Simulation summary

Q: What does HSE06+D3 give for rocksalt KH?
A: The cell volume per atom is 20.9 A^3/atom.
Measurements on KH (Fm-3m) find a volume of 23.15 Å³/atom (diffraction).

Q: What does optB88-vdW give for zircon-type YbVO4?
A: The E_form is -2.98 eV atom⁻¹.

Q: What does r2SCAN+D3 give for hashemite (BaCrO4)?
A: The cell volume per atom is 15.2 A^3/atom.
In the lab, it shows a volume of 15.38 Å³/atom (diffraction).

Q: What does r2SCAN+rVV10 give for KTP-type TlTiO(PO4)?
A: The cell volume per atom is 13.7 A^3/atom.
Experimentally, it has a volume of 13.72 Å³/atom (293 K, diffraction).

Q: What does MS2 give for RbBiGeS4 [P2_1/c]?
A: The computed Eg is 2.14 eV.
Experimentally, RbBiGeS4 (monoclinic) has a band gap of 2.23 eV.

Task: estimate the GGA-PBEsol result for Rb3Nb2AsSe11 [Cc].
Answer: lattice parameter a 14.914 Å, b-axis lattice constant 13.423 Å, lattice parameter c 9.894 Å and β angle 98.28 deg

Task: estimate the revPBE result for rock-salt BaO [Fm-3m].
Answer: maximum phonon frequency at Γ with the non-analytical term correction 376 cm^-1 and LO phonon frequency at Γ 376 cm^-1
When it is measured, the zone-centre LO phonon is 425 cm⁻¹ (cubic).

Q: What does B3LYP give for trirutile MgTa2O6 (remark: of the electrons alone, at long wavelengths)?
A: The refractive index n is 2.10 and the refractive index anisotropy (Δn) is 0.0962.
In experiments on it, the refractive index is 2.18 (along c, direct focusing in a polarizing microscope).

Task: estimate the r²SCAN result for tetragonal spinel LiZnNbO4.
Answer: binding energy per atom relative to free atoms 5.44 eV atom⁻¹

Task: estimate the vdW-DF3-opt2 result for Mn5Si3O12 [Ia-3d].
Answer: total magnetic moment per atom 0.15 μB/atom

Q: What does r2SCAN0 give for filled skutterudite CeRu4P12?
A: The spin moment at the Ce site is 0.96 μB.

Task: estimate the OFR2 result for β-Mg2Si.
Answer: bulk elastic modulus 59 GPa
As measured, it has a bulk modulus of 55 GPa.

Q: What does PBE0 give for rock-salt LiCl [Fm-3m]?
A: The ε∞ is 2.83.
Measurements on LiCl (Fm-3m) find an electronic permittivity of 2.7 (table mostly at 300 K).

Q: What does GGA-PBE give for Eu3S4 [I-43d]?
A: The lattice parameter a is 8.569 Å.
Measurements on it find a = 8.537 Å (Th3P4 type).

Q: What does LAK give for Fe3P [I-4]?
A: The cell volume per atom is 12.6 A^3/atom.

Q: What does GGA-PBE give for Heusler Ni2MnSn [Fm-3m]?
A: The spin moment at the Ni site is 0.24 μB and the spin moment at the Mn site is 3.54 μB.